How well do first-principles methods describe pyrochlore Ho2Ru2O7?

Volume. Calculations give 11.74 Å³/atom with r2SCAN meta-GGA. Measurements give 11.85 Å³/atom (diffraction).